In the lab, Pb2O3 (P21/c) shows a volume of 15.28 Å³/atom (diffraction). DFT (PBEsol) gives Pb₂O₃ (P2₁/c) a volume per atom of 15.4 Å3/atom.
r2SCAN+U predicts that Li₂Mn₃Si₂O₈ (P1) has a volume per atom of 12.4 Å3/atom.
DFT (r2SCAN) gives Fe5Ga3Ge2 (C2/m) a volume per atom of 13.0 Å3/atom.
DFT (r2SCAN) predicts that Pr₂W₂C₃ (C2/m) has a volume per atom of 16.2 Å3/atom.